Calculated properties

compound	symmetry	case	experiment	theory	remark	result
tetragonal Rh4Y3Zr	P4/mmm	+2% (001) biaxial strain	-	r2SCAN	doubtful	ΔE vs. the undeformed cell 10.01 meV atom⁻¹
rocksalt CaS	-	-	-	AM05	-	directionally averaged hole effective mass (harmonic mean) 0.481 m₀
triclinic Al5CoRh2W2	P1	atomic ordering with Cm symmetry	-	r2SCAN	-	atomic volume 13.8 Å^3/atom
PdPt3Ge8	Pm-3m	-	-	r2SCAN	-	formation energy from the elements -0.24 eV per atom
hexagonal InS	P63/mmc	at a pressure of 4 GPa	InS (Pnnm) at ambient pressure: volume = 23.29 Å³/atom (diffraction)	LDA	-	atomic volume 23.1 Å^3/atom
tetragonal B2BaPt2	I4/mmm	-	-	RPA@r2SCAN	-	formation energy from the elements -0.35 eV per atom
rhombohedral CGeSi8	R3m	-	-	PBEsol	-	atomic volume 18.3 Å^3/atom
Fe2Pd3Ni3	Pmmm	-	-	PBEsol	-	length of lattice vector a 3.637 Å; lattice constant b 3.709 Å; c-axis length 7.342 Å; density 10.18 g/cm³; ⟨d_NN⟩ 2.549 Å
trigonal CdHgS3Zn	P3m1	-	-	r2SCAN	-	elastic stiffness coefficient c33 115.7 GPa; elastic stiffness coefficient c44 16.56 GPa; Hill-averaged Poisson ratio 0.362; isotropic aggregate V_P 4.000 km/s; speed of sound (shear waves, polycrystal) 1.863 km/s; Debye characteristic temperature from elastic data 217.8 K
tetragonal PtRh3	I4/mmm	-	-	r2SCAN	-	density of states N(E) averaged over approximately E_F ± 0.2 eV 1.404 states/eV per atom
monoclinic BiCa2Mg2P2SbSr2	Cm	-	-	HSE12	-	calculated minimum direct band gap 1.650 eV
Cd6SSeTe4	Cm	-	-	r2SCAN	without LO-TO splitting	highest phonon wavenumber at q = 0 (without LO–TO splitting) 286 cm^-1
wurtzite CdS	P63mc	-	electron mass = 0.21 m_e (average weighted mass)	PBEsol	-	conduction-band effective mass 0.12 m₀
orthorhombic Mo4TaTi	Cmmm	-	-	rMS-RPBEl	-	density of states N(E) averaged over approximately E_F ± 0.2 eV 0.572 states/eV per atom
tetragonal Nb4V	I4/m	-	-	r2SCAN	-	atomic volume 17.1 Å^3/atom
tetragonal AgCdFSe	P4/nmm	-	-	TM	-	formation energy from the elements -0.96 eV per atom
rhombohedral B6LaNi12	R-3m	-	-	r2SCAN	-	density of states N(E) averaged over approximately E_F ± 0.4 eV 0.510 states/eV per atom; G_VRH 104.2 GPa; VRH-averaged elastic modulus E 266.8 GPa; elastic stiffness coefficient c11 341.1 GPa; elastic stiffness coefficient c12 137.7 GPa; elastic stiffness coefficient c13 131.8 GPa
tetragonal Hf2RuTi	P4/mmm	-	-	PBEsol	-	atomic volume 17.7 Å^3/atom
orthorhombic SiTi	Cmmm	-	-	PBEsol	-	atomic volume 14.1 Å^3/atom
monoclinic Cd5S2SeTe2	Cm	-	-	PBEsol	doubtful	directionally averaged hole effective mass (harmonic mean) 0.147 m₀
Al4B2P5Sb	P3m1	-	-	HSE06	doubtful	density of states N(E) averaged over approximately E_F ± 0.4 eV 0.077 states/eV per atom
monoclinic As8Mo3Ti	Pm	-	-	r2SCAN	-	density 7.678 g/cm³; ⟨d_NN⟩ 2.605 Å; length of lattice vector a 7.118 Å; lattice constant b 3.410 Å; c-axis length 8.439 Å; angle β between the conventional lattice vectors a and c 99.10 °
triclinic C14H12N2S4	P-1	-	-	rev-vdW-DF2	-	calculated minimum direct band gap 0.683 eV
rhombohedral Ni3Te4	R-3m	at a pressure of 10 GPa	-	PBEsol	-	atomic volume 17.8 Å^3/atom
rhombohedral CoGeNiSi3	R3m	-	-	PBEsol	-	elastic stiffness coefficient c33 259.4 GPa; elastic stiffness coefficient c44 59.16 GPa; Hill-averaged Poisson ratio 0.318; isotropic aggregate V_P 6.562 km/s; speed of sound (shear waves, polycrystal) 3.388 km/s; Debye characteristic temperature from elastic data 477.9 K
tetragonal Cl5Rb2SeV	I4mm	-	-	PET-MAD-S 1.6 (machine-learned potential)	-	lowest optical phonon frequency at Γ (imaginary shown as negative) 46.99 cm^-1
UFe2In	Fm-3m	-	-	PBEsol	doubtful	formation energy from the elements 0.16 eV per atom
VMoS2Se2	R3m	-	-	BEEF-vdW	-	density of states N(E) averaged over approximately E_F ± 0.2 eV 0.235 states/eV per atom; DOS spin polarization near E_F -64.75 %; largest atomic spin magnetic moment 0.826 μB
cubic Ag3HfS4Tl	P-43m	-	-	PBEsol	without LO-TO splitting	highest phonon wavenumber at q = 0 (without LO–TO splitting) 392 cm^-1
monoclinic CoHfNbSi2	C2/m	+1.5% (010) biaxial strain	-	r2SCAN	-	longest Si bond length in the first coordination shell 2.815 Å; out-of-plane strain normal to (010) -1.482 %
orthorhombic Al6TiW2	C222	at a pressure of 6 GPa	-	LDA	-	density of states N(E) averaged over approximately E_F ± 0.2 eV 0.790 states/eV per atom
B2 MoW	-	-1% (001) biaxial strain	-	PBEsol	without LO-TO splitting	highest phonon wavenumber at q = 0 (without LO–TO splitting) 195 cm^-1